Calculations on wolframite-type FeWO4 with revPBE+D3 (remark: D3 may have made this false; in its own antiferromagnetic order) yield a net moment of 0.00 μB/atom. Calculations on A15 Ti3Ir with BEEF-vdW yield a net moment of 0.00 μB/atom. With PBE0, we obtain for L12 TaRh3 a net moment of 0.04 μB/atom. With RPBE, we obtain for Fe2VSn (No. 225) (remark: in its own antiferromagnetic order) a net moment of 0.00 μB/atom. With r²SCAN+rVV10, we obtain for GdSi (Pnma) (remark: in its own antiferromagnetic order) a net moment of 0.00 μB/atom. Measurements on it find a saturation moment per atom of 3.65 μB (single crystal, in a saturating field, 4.2 K, pulsed-field magnetization up to 40 T). With r²SCAN+D3, we obtain for D022 VPt3 (No. 139) (remark: in its own antiferromagnetic order) a net moment of 0.00 μB/atom. Experiment gives it a saturation moment per atom of 0.025 μB (4.2 K, high-field magnetization to 150 kOe). Calculations on hcp Gd (No. 194) with RPBE yield a net moment of 7.72 μB/atom. In the lab, it shows a saturation moment per atom of 7.63 μB (hcp). Calculations on filled skutterudite CeOs4P12 with optB88-vdW yield a net moment of 0.00 μB/atom. With HSE06+D3, we obtain for BaY2CuO5 (No. 62) (remark: in its own antiferromagnetic order) a net moment of 0.00 μB/atom. Calculations on CeNiC2 (No. 38) with RPBE (remark: in its own antiferromagnetic order) yield a net moment of 0.00 μB/atom. Calculations on CuCrO2 (No. 166) with PBE+U (remark: in its own antiferromagnetic order) yield a net moment of 0.00 μB/atom. With BEEF-vdW, we obtain for CoTiO3 (R-3) (remark: in its own antiferromagnetic order) a net moment of 0.00 μB/atom.